r2SCAN predicts that orthorhombic Gd$_2$TiO$_5$ has a volume of 13.9 Å³ per atom.

HSE06 gives SnP$_2$Se$_6$ (R3, #146) a volume of 29.6 Å³ per atom.

HSE06 gives BaBiO(BO$_3$) (Pnma, #62) a volume of 15.7 Å³ per atom.

HSE06 gives tetragonal BaTiO3 (P4mm) a volume of 12.9 Å³ per atom. In the lab, it shows a volume of 12.86 Å³/atom (diffraction).

r2SCAN+rVV10 gives La$_2$O (R$\bar{3}$m, #166) a volume of 25.4 Å³ per atom.

r2SCANh gives CuAlSnSe$_4$ (I$\bar{4}$, #82) a volume of 25.2 Å³ per atom.

r2SCAN predicts that Ir$_5$Pt (P4/mmm, #123) has a volume of 14.4 Å³ per atom.

vdW-DF-cx gives Ba$_2$Zn (I4/mmm, #139) a volume of 40.2 Å³ per atom.

r2SCAN predicts that In$_{14}$GaSn (P4/mmm, #123) has a volume of 25.9 Å³ per atom.

PBE0 predicts that Na$_2$Er(CO$_3$)(PO$_4$) (P2$_1$/m, #11) has a volume of 13.8 Å³ per atom.

r2SCAN gives ScRh$_6$GeP$_3$ (P$\bar{6}$, #174) a volume of 14.4 Å³ per atom.

r2SCAN gives PrPtAl (P$\bar{6}$2m, #189) a volume of 21.3 Å³ per atom.